{"formula": "FeF₃ (iron(III) fluoride)", "sg": "#141", "xc": "r2SCAN+rVV10", "max. atomic spin moment m_s [Bohr magnetons]": 4.151, "experiment": "FeF3 (pyrochlore, Fd-3m): ordered moment 3.32 μB (for Fe, neutron diffraction)"}
{"formula": "Ti₃AgS₆", "sg": "#163", "case": "point defect Br_S, substituted fraction x = 1/24", "xc": "r2SCAN", "substitution energy E_sub [eV]": 0.08}
{"formula": "Sn₂ZnO₃", "sg": "#59", "xc": "r2SCAN+D3(BJ)", "ΔE_f [eV per atom]": -1.31}
{"formula": "CaYPt2", "case": "(110) film, about 10 Å thick (on the ordered crystal's own axes), with Sc for the outermost Ca", "xc": "HSE06", "average DOS within approximately ±0.2 eV of the Fermi level [states/eV per atom]": 0.454}
{"formula": "CaV₃O₈(110) surface", "sg": "#12", "case": "14.0 Å thin film", "xc": "LDA+U", "max. atomic spin moment m_s [Bohr magnetons]": 0.979}
{"formula": "Ga₂PAs", "sg": "#11", "xc": "HSE06", "computed max. energy gap near E_F [eV]": 1.065, "computed HOMO-LUMO energy gap ΔE_HL [eV]": 1.065, "experiment": "Ga2PAs (alloy, F-43m): band gap 2.0 eV (300 K)"}
{"formula": "Ta3V2CN4", "sg": "P-6m2", "xc": "PBEsol", "average DOS within approximately ±0.4 eV of the Fermi level [states/eV per atom]": 0.410}
{"formula": "Mg₂Cu₃Zn", "sg": "#194", "case": "point defect Mg_Zn⁰, pure-element reservoirs, 36-atom supercell", "xc": "PET-MAD-S 1.6 (machine-learned potential)", "E_form [eV]": 0.65}
{"formula": "PdSnSe₄", "sg": "#12", "case": "ultrathin sheet, 2 monolayers", "xc": "r2SCAN+D3(BJ)", "cleaving energy [J/m²]": 0.44}
{"formula": "Rb₂HOCl(010) surface", "sg": "#11", "case": "8.8 Å thin film", "xc": "HSE06", "computed bandgap [eV]": 4.66}
{"formula": "La₃BiO", "sg": "#166", "xc": "HSEsol", "average DOS within approximately ±0.4 eV of the Fermi level [states/eV per atom]": 0.835}
{"formula": "Rb2MgCdF6", "sg": "Fm-3m", "case": "(110) surface, 9.0 Å film", "xc": "BLYP+D3(BJ)", "E_vac − E_CBM [eV]": 3.74}
{"formula": "Pt₅PdCu₄", "sg": "#123", "xc": "PBEsol", "elastic stiffness constant C44 [GPa]": 96.79, "VRH Poisson's ratio": 0.367, "longitudinal sound speed in the polycrystalline material [km s⁻¹]": 4.431, "aggregate shear-wave velocity V_S [km s⁻¹]": 2.031, "Debye characteristic temperature from elastic data [K]": 285.7}
{"formula": "HfSi (hafnium monosilicide)", "case": "(001)-oriented film, about 8 Å thick, with platinum in place of the outermost hafnium", "xc": "LDA", "work function [eV]": 5.04}
{"formula": "β-tellurium trioxide", "case": "point defect Ca_Te, substituted fraction x = 1/8", "xc": "r2SCAN", "remark": "doubtful", "substitution energy E_sub [eV]": 3.28}
{"formula": "Hf3NiGe2", "sg": "Pnma", "case": "(100) surface, 15.9 Å film", "xc": "vdW-DF3-opt2", "work function [eV]": 4.45}